Calculated properties

Crystal  Symmetry  Functional  Remark  Result  lab value
alpha-VIr  Cmmm  r²SCAN+D3  -  E$_{form}$ -0.61 eV atom⁻¹  -
orthorhombic gadolinium ferrite  -  HSE06 hybrid DFT  without LO-TO splitting  ω$_{max}$(Γ) 665 cm⁻¹  highest zone-centre phonon = 640.5 cm⁻¹ (powder, 80 K, Raman)
Fe3P  I-4  rVV10  -  volume per atom 11.3 Å^3/atom  -
rock salt niobium(IV) carbide  Fm$\bar{3}$m  rVV10  -  magnetic moment per atom 0.00 Bohr magnetons per atom  -